Calculated properties

lanthanum bismuth iron oxide (LaBiFe$_2$O$_6$) (space group R3, rhombohedral), antiferromagnetic order between adjacent (0001) planes / HSE03 / calculated E$_{gap}$: 2.91 eV; vs experiment: LaBiFe2O6 (orthorhombic perovskite, Pnma): band gap = 2.17 eV (ceramic, UV-Vis-NIR diffuse reflectance)
Ti2GaAl (space group Pmm2) / LDA / cell volume per atom: 15.0 Å³/atom
calcium zinc oxide (CaZn$_3$O$_4$) (space group Amm2, orthorhombic), (010) biaxial strain, ε$_∥$ = +2%, ε$_⊥$ = 0 / PBEsol / average electron effective mass: 0.22 m_0
O3-lithium cobalt oxide, uniaxial strain ∥ [0001]: +1.5% / GLLB-SC / calculated minimum direct band gap: 2.600 eV
Ge2SbAsTe5 (space group P3m1), -1% biaxial strain in the (0001) plane / rev-vdW-DF2 / ε$_{zz}$ (z normal to the (0001) plane): 1.072 %
intermetallic Nb$_3$Ga$_2$ (space group P4/mbm, tetragonal) / LDA (remark: doubtful: it includes the strain energy of another functional's geometry) / E$_{form}$: -0.41 eV/atom
Al$_2$InPAs$_2$ (space group I$\bar{4}$m2, tetragonal), pressure: 2 GPa / PBEsol / harmonic mean of the directional hole effective masses: 0.214 m_0
hcp titanium / LDA / electronic density of states near the Fermi level (within about 0.2 eV): 1.091 states/eV per atom / average electron speed at the Fermi level: 2.706 10⁵ m/s
lead silicide (Pb$_3$Si$_7$) (space group I$\bar{4}$m2, tetragonal) / optB88-vdW / calculated E$_{gap}$: 0.00 eV
Ge$_3$C (space group P3m1, trigonal) / r2SCAN+D3(BJ) / cell volume per atom: 17.0 Å³/atom
Ga$_3$InSe$_2$S$_2$ (space group P3m1, trigonal), (0001) biaxial strain, ε$_∥$ = -2.25%, ε$_⊥$ = 0 / PBE+D3(BJ) / calculated E$_{gap}$: 1.33 eV
molybdenum chromium nitride (Mo$_3$CrN$_4$) (space group P$\bar{3}$m1, trigonal), uniaxial strain ∥ [1$\bar{1}$00]: -1.6% / MACE-MPA-0 (machine-learned potential) / cell volume per atom: 9.6 Å³/atom
manganese sulfide (space group P6$_3$/mmc, hexagonal), constrained to the MnSe lattice / LDA / calculated minimum direct band gap: 0.682 eV
cobalt nickel silicide (Co$_4$NiSi$_{10}$) (space group Immm, orthorhombic) / MACE-MPA-0 (machine-learned potential) / E$_{form}$: -0.48 eV/atom
zinc-blende mercury selenide (space group F$\bar{4}$3m, cubic) / PBEsol / relative energy E$_{rel}$ (reference: P3121 structure): -93.84 meV atom⁻¹
fluorite-type nickel disilicide / GFN1-xTB (tight binding) / single-crystal elastic constant C11: 96.61 GPa / single-crystal elastic constant C12: 97.40 GPa / single-crystal elastic constant C44: 18.07 GPa
Ni2AuAg (space group Pmm2) / PBEsol / E$_{form}$: 0.23 eV/atom
Sn$_2$Ti$_2$S$_7$Se, free-standing 2D crystal / MS2 / electronic density of states near the Fermi level (within about 0.2 eV): 0.109 states/eV per atom
ZrHfGeSiO$_8$ (space group I$\bar{4}$, tetragonal), (001) plane strained biaxially by -1.6% / PBE / ε$_{zz}$ (z normal to the (001) plane): 1.536 %
face-centered cubic aluminum / r2SCAN+D3(BJ) / bulk modulus K: 97 GPa; vs experiment: bulk modulus = 75.5 GPa (99.996% purity)
LiScMn2O4 (space group P4/mmm), on the lattice of LiScFe2O4 / optB88-vdW / magnetization M: 0.78 μB/atom
hafnium ditelluride (space group P$\bar{3}$m1, trigonal), (0001) plane strained biaxially by -2% / PBE+D3(BJ) (remark: without LO-TO splitting) / maximum zone-center phonon frequency (no LO-TO splitting): 189 cm^-1
ordered In$_{1.5}$Ga$_{0.5}$O$_3$ (space group R3, rhombohedral) / SevenNet-0+D3(BJ) (machine-learned potential) / cell volume per atom: 12.2 Å³/atom
intermetallic RuIr$_5$ (space group C2/m, monoclinic), uniaxial strain ∥ [001]: -3.6% / MACE-MPA-0 (machine-learned potential) / cell volume per atom: 14.1 Å³/atom
MoSiC2 (space group P63mc), +1% biaxial strain in the (0001) plane / LDA (remark: doubtful: the average over energy may be far from the value at the Fermi level itself, and can even change the other way) / electronic density of states near the Fermi level (within about 0.2 eV): 0.346 states/eV per atom
hafnium tungsten oxide (HfWO$_5$) (space group Pmn2$_1$, orthorhombic), pressure: 4 GPa / r2SCAN (remark: doubtful) / harmonic mean of the directional hole effective masses: 1.918 m_0
niobium disulfide (space group P6$_3$/mmc, hexagonal) / PBE+D3(BJ) / cell volume per atom: 18.1 Å³/atom
ordered Zr$_{0.25}$Ti$_{1.75}$N (space group Cm, monoclinic), (001) plane strained biaxially by -1% / PBEsol / electronic density of states near the Fermi level (within about 0.4 eV): 0.512 states/eV per atom / energy relative to the unstrained structure: 2.634 meV atom⁻¹ / direction-averaged in-plane stress σ$_{ip}$ (positive for tension): -3.211 GPa
intermetallic MnNiGa$_2$ (space group Fm$\bar{3}$m, cubic) / MACE-MPA-0 (machine-learned potential) / cell volume per atom: 13.4 Å³/atom
Hg2SeS (space group P-4m2), -3.6% biaxial strain in the (100) plane / PBE / energy relative to the unstrained structure: 16.98 meV atom⁻¹ / direction-averaged in-plane stress σ$_{ip}$ (positive for tension): -2.592 GPa
Pb2SeTe (space group P-4m2) / MACE-MPA-0 (machine-learned potential) / cell volume per atom: 44.4 Å³/atom
Li8GeO6 (space group P63cm), +4.5% uniaxial strain along [1-100] / LDA / average electron effective mass: 0.63 m_0